TiGeO₄ (Cmmm), under biaxial strain of +1% in the (100) plane by DFT-PBE => min. optical phonon freq. at Γ (imag. as negative) 63.56 cm⁻¹
magnesium lanthanum lutetium oxide (MgLaLuO₄) (I4mm) by mBJ (remark: doubtful) => hole effective mass mh* harmonically averaged over directions 2.474 m_e
calcite-type manganese carbonate, [0001]–[112̄0] shear strain: +1.5% by DFT-PBE (remark: not the ground state) => average nearest-neighbour interatomic distance 1.475 Å, minimum first-shell distance around Mn 2.195 Å, distance from Mn to its farthest first-shell neighbor 2.225 Å
InAlO3 (R32) by PBE+D3(BJ) (remark: doubtful) => hole effective mass mh* harmonically averaged over directions 1.725 m_e
ordered Sn₀.₅Si₁.₅GeC (Amm2), pressurized to 6 GPa by SCAN => volume per atom 16 Å3/atom
Ba2SeS (P4/mmm) by DFT-PBEsol => min. optical phonon freq. at Γ (imag. as negative) 56.63 cm⁻¹
LaCu2InO4 (C2/m), +2% biaxial strain in the (001) plane by DFT-PBE => volume per atom 17 Å3/atom
ordered CeTe₀.₅S₀.₅ (P4/mmm) by PET-OMat-S (machine-learned potential) => formation energy from the elements -1.6 eV per atom
cubic double perovskite Ba₂BiTaO₆, +3% [111] uniaxial strain, lateral dimensions fixed by DFT-r2SCAN => electron effective mass m* 0.67 m_e
chromium tungsten nitride (CrWN₂) (P3̄m1), +1% strain applied along the [0001] axis by revTPSS (remark: doubtful) => N(E) within ~0.2 eV of EF 0.645 states/eV per atom, average band velocity magnitude at EF 4.600 10⁵ m/s
Ga₆N₅P (P3m1) by DFT-PBEsol => N(E) within ~0.4 eV of EF 0.055 states/eV per atom
barium strontium titanium oxide (Ba₂SrTi₃O₉) (P4mm), under biaxial strain of +2.4% in the (001) plane by PET-OMAD-S (machine-learned potential) => volume per atom 13 Å3/atom
Fe6CoPt (P4/mmm) by PET-OMat-S (machine-learned potential) => formation energy from the elements -0.1 eV per atom
wurtzite CdSe (P63mc) by DFT-PBEsol => formation energy from the elements -0.6 eV per atom; vs measured: formation enthalpy -136 kJ/mol, or -0.705 eV/atom (α (hexagonal), 298 K)
wurtzite aluminum nitride by RPBE+D4 (remark: without LO-TO splitting) => maximum zone-center phonon frequency (no LO-TO splitting) 735 cm⁻¹; vs measured: AlN (F-43m): highest zone-centre phonon 646 cm⁻¹ (film, infrared spectroscopic ellipsometry)
ordered WSnS₃.₅Se₀.₅ (Pm) by PBE+D3(BJ) => volume per atom 21 Å3/atom
InGaN2 (P3m1), +4.5% shear strain between [11-20] and [1-100] by DFT-PBE => average nearest-neighbour interatomic distance 2.025 Å, minimum first-shell distance around N 1.947 Å, distance from N to its farthest first-shell neighbor 2.200 Å
TiAl2 (Cmmm), +2% uniaxial strain along [010] by DFT-PBE => volume per atom 16 Å3/atom; vs measured: unstrained TiAl2 (Cmmm): volume 16.09 Å³/atom (diffraction)
barium bismuth hafnium oxide (BaBi₂HfO₆) (R32) by r2SCAN+rVV10 (remark: doubtful: it includes the strain energy of another functional's geometry) => formation energy from the elements -2.2 eV per atom
cobalt nickel oxide (CoNiO₂) (R3̄m), under biaxial strain of -2.4% in the (0001) plane by SevenNet-l3i5 (machine-learned potential) (remark: doubtful: it relaxed to a cell whose proportions differ from the given one's by over 8%) => volume per atom 10 Å3/atom
cobalt (Fd3̄m) by PBE+rVV10L => net spin moment 1.7 μB per atom; vs measured: Co (phase not stated): saturation moment per atom 1.72 μB (saturation moment)
TiMo3S8 (P-6m2), -1% biaxial strain in the (0001) plane by rev-vdW-DF2 (remark: doubtful: the average over energy may be far from the value at the Fermi level itself, and can even change the other way) => N(E) within ~0.4 eV of EF 0.134 states/eV per atom
PVSe2Te2 (P2/m) by PBE+D3(BJ) => computed Eg 0.0 eV
L10 IrMn, +2.4% (110) biaxial strain, out-of-plane dimension fixed by DFT-PBE => net spin moment 0.0 μB per atom